When the I<sub>Se</sub> defect (site 6 of 6) in WMoSe<sub>3</sub>Te (P3m1) (5.56% I) is calculated with rev-vdW-DF2, the a-axis length is 3.372 Å, the avg. dopant–NN distance (3 neighbors) is 2.779 Å and the relative change in volume per atom is 0.893 %. We ran PBEsol on Zn<sub>2</sub>SeTe (Pm) and found that its calculated width of the largest electronic gap close to E<sub>F</sub> is 0.971 eV and its calculated highest occupied to lowest unoccupied eigenvalue gap is 0.971 eV. In experiments on ZnSe0.5Te0.5 (alloy, F-43m), the band gap is 2.3 eV. We ran PBE+D3(BJ) on a freestanding sheet of PtTe (R-3m) (1 layer) and found that its electronic DOS in a window of about ±0.2 eV centered on the Fermi energy is 0.588 states/eV per atom. We ran HSE06@PBE on HfGeW2O10 (Pmm2) and found that its calculated band-gap energy is 1.91 eV. When the neutral V<sub>C</sub> defect (6-fold site) in rhombohedral Al<sub>4</sub>C<sub>3</sub> (R-3m) (under +1.5% of biaxial strain in the (0001) plane, 49-atom cell) is calculated with HSEsol (remark: doubtful), the calculated width of the largest electronic gap close to E<sub>F</sub> is 0.811 eV. As measured, undoped Al4C3 (R-3m) has a band gap of 2.3 eV (single crystal, optical absorption). When a neutral B interstitial in YRh2 (Fd-3m) (24-atom cell, Rh-rich) is calculated with r2SCAN (remark: doubtful: it includes the strain energy of another functional's geometry), the ΔE<sub>f</sub> is 1.59 eV. When Sb<sub>4</sub>S<sub>3</sub>Se<sub>3</sub> (Pmc2<sub>1</sub>) is calculated with PBE+D3(BJ), the E<sub>form</sub> is -0.32 eV per atom. We ran PBE+D3(BJ) on Nb<sub>2</sub>Mo<sub>2</sub>S<sub>3</sub>Se<sub>2</sub>Te<sub>3</sub> (Pm) and found that its average volume per atom is 21.0 Å³ per atom. We ran LDA on the (100) surface of WTiO<sub>4</sub> (I-4m2) (3.9 Å film) and found that its vacuum work function is 4.53 eV. We ran PBE on the (110) surface of rocksalt PbSe (6.6 Å film) and found that its vacuum work function is 4.40 eV. When the I<sub>Se</sub> defect in ZrSiSe (P4/nmm) (1 in 8) is calculated with PBEsol, the calculated highest occupied to lowest unoccupied eigenvalue gap is 0.000 eV. When the neutral V<sub>W</sub> defect in cubic WO<sub>3</sub> (32-atom cell) is calculated with LDA, the calculated highest occupied to lowest unoccupied eigenvalue gap is 0.000 eV.